{"compound": "GeSi2O6", "space_group": "C222", "method": "PBE0@PBE", "calculated smallest direct gap [eV]": 7.203}
{"compound": "hexagonal Nb1 S2", "space_group": "P6_3/mmc", "method": "PBE+D3(BJ)", "cell length a [Å]": 3.304, "cell length c [Å]": 11.52, "calculated density [g/cm^3]": 4.787, "average nearest-neighbour interatomic distance [Å]": 2.466, "lab value": "a = 3.33, c = 11.95 Å (X-ray diffraction), density 4.41 g/cm³ (hexagonal)"}
{"compound": "SrHF", "space_group": "F-43m", "system": "on the lattice of BaHF", "method": "HSE06", "calculated Eg [eV]": 5.66}
{"compound": "trigonal S1 Se1 Zr1", "space_group": "P3m1", "method": "rev-vdW-DF2", "modulus of rigidity (Hill average) [GPa]": 24.34, "modulus of elasticity (Hill average) [GPa]": 59.41, "second-order elastic constant C11 [GPa]": 120.6, "second-order elastic constant C12 [GPa]": 25.20, "second-order elastic constant C13 [GPa]": 9.15}
{"compound": "orthorhombic I1 Pd1 Sb1", "space_group": "Pca2_1", "method": "PBE+D3(BJ)", "electronic DOS in a window of about ±0.4 eV centered on the Fermi energy [states/eV per atom]": 0.523}
{"compound": "GaAl2PAs2", "space_group": "I-4m2", "system": "+3% biaxial strain in the (001) plane", "method": "r2SCAN", "mean atomic volume [Å^3/atom]": 22.7}
{"compound": "rhombohedral Al1 Ga1 In2 O6", "space_group": "R3", "system": "uniaxially strained by +1% along [0001]", "method": "revPBE", "me* [m_0]": 0.24}
{"compound": "Mo3Ag", "space_group": "P2/m", "system": "+3% uniaxial strain along [100], other dimensions held", "method": "RPBE", "electronic DOS in a window of about ±0.2 eV centered on the Fermi energy [states/eV per atom]": 0.798, "strain-induced change in total energy [meV/atom]": 12.22, "applied uniaxial stress (σ > 0 for tension) [GPa]": 7.689}
{"compound": "cubic Bi1 I6 In1 K2", "space_group": "Fm-3m", "method": "PET-OMAD-S (machine-learned potential)", "formation enthalpy [eV per atom]": -0.93}
{"compound": "Sn2HfRuO6", "space_group": "P4/mmm", "system": "at 16 GPa", "method": "revPBE", "electronic DOS in a window of about ±0.2 eV centered on the Fermi energy [states/eV per atom]": 0.356, "spin polarization around the Fermi energy [%]": 9.23, "max. atomic spin moment ms [μ_B]": 0.579}
{"compound": "PrYAl4", "space_group": "F-43m", "system": "-1% biaxial strain in the (001) plane", "method": "PBE", "remark": "doubtful: the cells may be in different spin or electronic states, so their differences needn't come from the stated change", "electronic DOS in a window of about ±0.2 eV centered on the Fermi energy [states/eV per atom]": 1.644, "spin polarization around the Fermi energy [%]": 60.01, "max. atomic spin moment ms [μ_B]": 2.022, "strain-induced change in total energy [meV/atom]": 0.105}
{"compound": "Cs2LiGaI6", "space_group": "P4/mmm", "method": "PBEsol", "formation enthalpy [eV per atom]": -1.19}
{"compound": "MoCo2", "space_group": "Fd-3m", "method": "PBEsol", "formation enthalpy [eV per atom]": 0.00}
{"compound": "NaMgBO3", "space_group": "C2/c", "system": "+1% uniaxial strain along [100]", "method": "PBE", "lowest optical phonon frequency at Γ (imaginary shown as negative) [cm-1]": 45.02, "average high-frequency dielectric constant": 2.703, "orientationally averaged refractive index in the long-wavelength limit": 1.644}
{"compound": "tetragonal Ge2 La1 Pd2", "space_group": "I4/mmm", "system": "pressure: 4 GPa", "method": "PBE", "lowest optical phonon frequency at Γ (imaginary shown as negative) [cm-1]": 55.41}
{"compound": "fluorite-type AuAl2", "method": "r²SCAN+D4", "second-order elastic constant C44 [GPa]": 58.28, "isotropic Poisson ratio (VRH)": 0.334, "polycrystalline longitudinal sound velocity [km/s]": 4.867, "transverse sound velocity vt of the polycrystalline aggregate [km/s]": 2.433, "Debye temperature from elastic constants [K]": 310.7, "lab value": "Debye temperature 192 K (from 197Au recoil-free fraction, Mössbauer recoil-free fraction)"}
{"compound": "Cl1 Sc1 Te1", "system": "ultrathin sheet", "method": "PW91", "conduction band minimum below the vacuum level [eV]": 4.97}
{"compound": "zinc-blende CdS", "space_group": "F-43m", "method": "PBEsol", "modulus of rigidity (Hill average) [GPa]": 17.54, "modulus of elasticity (Hill average) [GPa]": 48.03, "second-order elastic constant C11 [GPa]": 74.09, "second-order elastic constant C12 [GPa]": 54.82, "second-order elastic constant C44 [GPa]": 26.18, "lab value": "CdS (P63mc): Young's modulus 42 GPa; CdS (hexagonal, P63mc): shear modulus 15 GPa (293 K, polycrystal average from single-crystal data)"}
{"compound": "trigonal Al1 In1 P1 Sb1", "space_group": "P3m1", "method": "PBE+D3(BJ)", "formation enthalpy [eV per atom]": -0.18}
{"compound": "monoclinic Ge1 Pd2 Si1", "space_group": "P2_1", "method": "PBE", "first-shell ⟨d⟩ at the Pd site [Å]": 2.817}
{"compound": "tetragonal Cd1 Mn1 O3", "space_group": "I4/mcm", "method": "PET-OMat-S (machine-learned potential)", "remark": "without LO-TO splitting", "maximum zone-center phonon frequency (no LO-TO splitting) [cm-1]": 626}
{"compound": "Fe2CoNi", "space_group": "P2/m", "method": "PBE", "remark": "doubtful: it includes the strain energy of another functional's geometry", "formation enthalpy [eV per atom]": 0.04}
{"compound": "tetragonal Ca3 Gd4 Pt4 Sn13", "space_group": "P4/m", "method": "PBE+U", "magnetic moment [Bohr magnetons per atom]": 1.20}
{"compound": "2H-WS2", "method": "r²SCAN+rVV10", "calculated density [g/cm^3]": 7.567, "average nearest-neighbour interatomic distance [Å]": 2.409, "cell length a [Å]": 3.173, "cell length c [Å]": 12.48, "S-site bond length averaged over the 3 nearest neighbours [Å]": 2.409, "lab value": "density 7.6 g/cm³ (hexagonal, 298 K), a = 3.154, c = 12.362 Å (tungstenite)"}